## YNiGe [P63/mmc]
DFT-PBEsol results
C33: 101.5 GPa
C44: 65.57 GPa
Poisson's ratio (Voigt–Reuss–Hill average): 0.289
longitudinal sound velocity v_l (polycrystalline): 5.065 km/s
speed of sound (shear waves, polycrystal): 2.759 km/s
Θ_D (elastic): 351.8 K

## Pd2In4MgSr [#71]
SevenNet-0 (machine-learned potential) results
compression modulus: 55 GPa

## PbZn3TeS3 [Pm]
BEEF-vdW results
enthalpy of formation: -0.59 eV/atom

## LaFeF6 [Fm-3m], -1.6% biaxial strain in the (110) plane
DFT (r2SCAN) results
lowest Γ-point phonon frequency excluding acoustic modes (imaginary reported as negative): -60.82 cm^-1

## Zn4CuPtLa2 [#38]
DFT (r2SCAN) results
mass density: 8.491 g/cm³
average nearest-neighbor distance ⟨d_NN⟩: 2.674 Å
unit-cell parameter a: 7.246 Å
unit cell dimension b: 4.334 Å
unit-cell parameter c: 9.939 Å
mean distance between the platinum site and the 9 closest atoms: 2.779 Å

## stannite copper zinc germanium selenide, under uniaxial strain of -3.6% in the [100] direction, other dimensions fixed
DFT (LDA) results
elastic strain energy: 8.807 meV per atom
σ (uniaxial, tension positive): -3.820 GPa

## Sr4AsBiO [#107]
HSEsol results
calculated minimum vertical band gap: 1.708 eV

## W2MoTi3Ge2Si [#38]
MACE-MPA-0 (machine-learned potential) results
average volume per atom: 15.6 Å³/atom

## CuIrMo2 [#69]
r2SCAN+SOC results
average volume per atom: 14.2 Å³/atom

## Na2In2SiGe3O12 [P1]
DFT-PBEsol results
harmonic mean of the directional hole effective masses: 2.803 m_0
Voigt–Reuss–Hill shear modulus: 41.60 GPa
VRH-averaged elastic modulus E: 107.3 GPa
Poisson's ratio (Voigt–Reuss–Hill average): 0.290
longitudinal sound velocity v_l (polycrystalline): 5.423 km/s

## MoNbV6 [#38]
DFT (LDA) results
density of states within about 0.2 eV of the Fermi energy: 1.583 states/eV per atom

## W5Ta4 [#164]
MACE-MPA-0 (machine-learned potential) results
average volume per atom: 16.9 Å³/atom

## Ba2Zn2OSe2F2 [I4/mmm]
hybrid DFT (HSE06) results
electron effective mass m*: 0.34 m_0

## nickel germanide [#59]
PET-MAD-S 1.6 (machine-learned potential) results
remark: without LO-TO splitting
highest optical phonon frequency at Γ: 298 cm^-1

## MgZn3S2Te2 [C2], +1.6% uniaxial strain along [100]
PET-OMat-S (machine-learned potential) results
average volume per atom: 25.5 Å³/atom

## Tl2K2Se3S [#42]
DFT (r2SCAN) results
average distance from S to its 2 nearest neighbors: 2.587 Å

## Co4W3Nb2 [#164]
DFT (r2SCAN) results
mass density: 12.48 g/cm³
average nearest-neighbor distance ⟨d_NN⟩: 2.587 Å
unit-cell parameter a: 4.360 Å
unit-cell parameter c: 7.863 Å
mean distance between the cobalt site and the 8 closest atoms: 2.652 Å

## Ga2Cu2S3Se [#8]
HSE12s results
calculated band gap: 1.35 eV
experiment: CuGaS1.5Se0.5 (alloy, I-42d): optical gap = 2.14 eV (temperature not clearly stated, probably 77 K, absorption)

## ScGe2InSeS4 [#8]
M05 results
calculated minimum vertical band gap: 2.349 eV

## In5As2P3 [#160]
GFN1-xTB (tight binding) results
lowest Γ-point phonon frequency excluding acoustic modes (imaginary reported as negative): 16.54 cm^-1

## SiGe4C [#156], pressurized to 4.5 GPa
DFT (r2SCAN) results
remark: without LO-TO splitting
highest optical phonon frequency at Γ: 669 cm^-1

## α-calcium fluoride
hybrid DFT (HSE06) results
average volume per atom: 13.6 Å³/atom
experiment: volume = 13.59 Å³/atom (298 K, diffraction)

## NiAs-type titanium monosulfide
DFT (LDA) results
remark: without LO-TO splitting
highest optical phonon frequency at Γ: 371 cm^-1

## CaCsAs [#129]
DFT-PBEsol results
enthalpy of formation: -0.88 eV/atom

## Ta3C2S [#194], at the lattice parameters of Ta3B2S
DFT-PBEsol results
density of states within about 0.4 eV of the Fermi energy: 0.450 states/eV per atom

## CrMoSi3C5 [R3m]
hybrid DFT (HSE06) results
average volume per atom: 11.0 Å³/atom

## YZr2Pt2Rh [I4mm]
PET-MAD-S 1.6 (machine-learned potential) results
average volume per atom: 19.4 Å³/atom

## PdRh2Pt [I-4m2]
DFT-PBEsol results
directionally averaged resistivity–mean free path product: 4.745 10⁻¹⁶ Ω m²
ab-plane ρ × λ: 4.225 10⁻¹⁶ Ω m²
ρ_0 × λ (∥ c): 6.295 10⁻¹⁶ Ω m²
Poisson's ratio (Voigt–Reuss–Hill average): 0.312
longitudinal sound velocity v_l (polycrystalline): 5.349 km/s
speed of sound (shear waves, polycrystal): 2.796 km/s

## Pd2Ta [#71], -2.25% uniaxial strain parallel to [001]
DFT (r2SCAN) results
largest Ta–ligand distance in the first coordination shell: 2.869 Å
average lateral strain: 0.702 %

## BiZn3Sr3As2H3 [#146], pressurized to 7.5 GPa
hybrid DFT (HSE06) results
remark: without LO-TO splitting
highest optical phonon frequency at Γ: 1302 cm^-1

## Nb2Zr2CN3 [#99]
DFT (r2SCAN) results
average volume per atom: 11.6 Å³/atom

## OsCeNaH6 [#216], pressurized to 8 GPa
DFT (LDA) results
remark: without LO-TO splitting
highest optical phonon frequency at Γ: 1907 cm^-1